Sn₂CGe [R3m] was studied in DFT (LDA), where its density of states within about 0.2 eV of the Fermi level equals 0.185 states/eV per atom. ordered KTa₀.₅Nb₀.₅O₃ [P4/mmm] was studied in DFT (LDA), where its calculated band gap equals 1.46 eV. In the lab, KTa0.5Nb0.5O3 (alloy) shows a band gap of 3.6 eV. Au2O3F [R-3m] was studied in WC (remark: doubtful), where its density of states within about 0.4 eV of the Fermi level equals 0.944 states/eV per atom. Within PBE+D3(BJ), ordered In₀.₂₅Ga₀.₇₅Te₀.₃₇₅Se₀.₆₂₅ [P3m1] (2 GPa) is found to have a volume of 26.1 Å³ per atom. TiSiN₂O [P2₁] ((001) in-plane biaxial strain of +4.5%) was studied in DFT (LDA), where its volume equals 14.4 Å³ per atom. Ti₂ZrSr₃O₉ [Cmmm] (biaxially strained by -2.25% in the (001) plane, cell otherwise fixed) was studied in DFT-r2SCAN, where its energy relative to the unstrained cell equals 19.92 meV/atom and its mean in-plane stress, positive in tension equals -11.37 GPa. Within PET-OMAD-S (machine-learned potential), PbInTi₆ [P6̄m2] ((112̄0) in-plane biaxial strain of -3%) is found to have a volume of 17.5 Å³ per atom. Within PET-MAD-S 1.6 (machine-learned potential), ordered Ta₀.₅Nb₀.₅Ru [I4/mmm] (2.5 GPa) (remark: doubtful: it relaxed to a cell whose proportions differ from the given one's by over 8%) is found to have a volume of 15.6 Å³ per atom. SrLi₄Se₂Br₂ [P4/mmm] (+1.5% axial strain along [110] at fixed cross-section) was studied in DFT-PBE, where its mean distance to the nearest neighbour equals 2.655 Å, its shortest distance from Br to its first shell of neighbours equals 2.888 Å and its longest distance from Br to its first shell of neighbours equals 3.269 Å. InAg₂Mg [Fm3̄m] (at the lattice parameters of LiAg₂In) was studied in DFT-PBEsol, where its lowest optical phonon at the zone centre (negative if imaginary) equals 103.3 cm⁻¹. Within DFT-PBEsol, CdMg4SSe4 [Imm2] is found to have a hole mass (harmonic mean over directions) of 0.517 m_e, a shear modulus (Hill average) of 15.48 GPa, a Young's modulus (Hill average) of 42.10 GPa, a Poisson's ratio (Hill average) of 0.360 and a longitudinal speed of sound in a polycrystal of 4.438 km/s. bismuth (Bi) [P6₃/mmc] was studied in AM05, where its volume equals 30.2 Å³ per atom. Measurements on Bi (R-3m) find a volume of 35.38 Å³/atom (diffraction). Within DFT-PBE, MnP-type iron monophosphide [Pnma] is found to have a calculated band gap of 0.00 eV. Within DFT-PBEsol, Al₂GaRu₂Pt [Cmmm] (at the lattice parameters of PtNi₂GaAl₂) is found to have a calculated band gap of 0.00 eV. Within DFT-r2SCAN, Ti₂MoHfO₈ [Cmmm] is found to have a volume of 11.2 Å³ per atom. Within DFT-PBE, BAlPSb [Pmm2] is found to have a density of 4.091 g/cm³, a mean distance to the nearest neighbour of 2.197 Å, a lattice constant a of 3.493 Å, a lattice constant b of 3.877 Å, a lattice constant c of 5.710 Å and a mean distance from the B site to its 4 nearest neighbours of 2.189 Å.